DFT results

Se in C222_1, ε_[010] = -1%, uniaxial by rev-vdW-DF2 → volume 28.2 Å^3/atom [experiment: unstrained Se (P21/c): volume = 30.28 Å³/atom (diffraction)]